Computed values

According to PBEsol, Mg6Tl2N in Fm-3m, cubic (remark: without LO-TO splitting) has a highest optical phonon frequency at Γ of 424 cm-1. According to MACE-MPA-0 (machine-learned potential), Ti2Sn2TeS3Se4 in P1, triclinic has a Hill shear modulus of 7.27 GPa, an isotropic Young's modulus in the Voigt–Reuss–Hill (VRH) scheme of 16.85 GPa, a highest Gamma-point phonon wavenumber of the calculated cell of 354.3 cm-1, a mixing energy relative to TiSnS2Se2 and TiSnTe2Se2 in the C2 structure of -1.831 meV per atom, a Poisson's ratio (Hill) of 0.160 and a longitudinal wave speed c_L in a polycrystal of 2.155 km/s. At the r2SCAN-L level, SrMgBr2 in R-3m, rhombohedral shows an electron effective mass m* of 0.32 m₀. At the r2SCAN+D3(BJ) level, In2Ga2Se3Te in R3m, rhombohedral shows a lowest zone-center optical phonon frequency (negative if imaginary) of 17.74 cm-1. According to HSE06, BaCoIrCu in Cm, monoclinic has a calculated band-gap energy of 0.0 eV. At the r2SCAN+rVV10 level, BaVO2H in P4/mmm shows a formation energy per atom of -2.3 eV atom⁻¹. At the r2SCAN level, Cs2SF4Cl2 in I4/m, tetragonal (on the lattice of Cs2SeF4Cl2) shows a calculated band-gap energy of 2.4 eV. According to r2SCAN, ScInAl2N4 in P2/m, monoclinic (at 2 GPa) (remark: without LO-TO splitting) has a highest optical phonon frequency at Γ of 688 cm-1. At the PET-OMat-S (machine-learned potential) level, CsCdInBr2Cl4 in C2, monoclinic shows a volume of 37 Å³ per atom. According to PET-OMat-S (machine-learned potential), MoSnS2Te2 in C2, monoclinic (remark: doubtful: the cell is unstable against strain in DFT) has a Hill shear modulus of 3.67 GPa, an isotropic Young's modulus in the Voigt–Reuss–Hill (VRH) scheme of 9.26 GPa, a Poisson's ratio (Hill) of 0.264, a longitudinal wave speed c_L in a polycrystal of 1.723 km/s, a polycrystalline transverse sound velocity of 0.976 km/s and a Debye temperature Θ_D from the average sound velocity of 95.78 K. According to r2SCAN, SrAlGaGe2O8 in P3, trigonal (remark: doubtful) has a hole effective mass (harmonic mean over directions) of 5.795 m₀. According to PET-OMAD-S (machine-learned potential), CaAuO2 in C2/m, monoclinic (remark: without LO-TO splitting) has a highest optical phonon frequency at Γ of 584 cm-1. At the SG4 level, Cu3In2AlO6 in C2/m shows an electron effective mass m* of 0.53 m₀. According to r2SCAN, Na2CdSnCl6 in R3, rhombohedral has a hole effective mass (harmonic mean over directions) of 1.679 m₀. At the r2SCAN0 level, Mg4SiGe in R-3m shows a calculated band-gap energy of 1.3 eV. At the LDA level, AgHg2InSe4 in I-42m, tetragonal shows a volume of 27 Å³ per atom. In the lab, InSe (R3m) shows a smallest direct gap of 1.35 eV (rhombohedral). According to GW (G0W0 from PBEsol), gamma-InSe in R3m, rhombohedral has a calculated lowest direct band-gap energy E_dir of 1.050 eV. At the HSE06 level, Ru5Ge in P2/m, monoclinic (+1% uniaxial strain along [010]) shows a volume of 14 Å³ per atom. Experiment gives unstrained LiNbO3 (R3c) a volume of 10.62 Å³/atom (293 K, diffraction). According to PBEsol, trigonal LiNbO3 (-2% biaxial strain in the (0001) plane) has a volume of 10 Å³ per atom. According to MACE-MPA-0 (machine-learned potential), FeB-type HfSi in Pnma (+1.5% biaxial strain in the (100) plane) has a lowest zone-center optical phonon frequency (negative if imaginary) of 83.52 cm-1. According to HSE06, Li2HfZn3 in P4/mmm, tetragonal has a volume of 16 Å³ per atom. Experimentally, unstrained BaAl2O4 (P63) has a band gap of 5.8 eV (approximate). According to r2SCAN, BaAl2O4 in P6322 (+3% uniaxial strain along [0001]) has a calculated lowest direct band-gap energy E_dir of 4.666 eV. According to r2SCAN, BiNbO4 in C2/c, monoclinic has a hole effective mass (harmonic mean over directions) of 0.754 m₀. At the MS-B86bl level, In3GaSb2As6 in P3m1 (remark: doubtful: it includes the strain energy of another functional's geometry) shows a formation energy per atom of 0.0 eV atom⁻¹.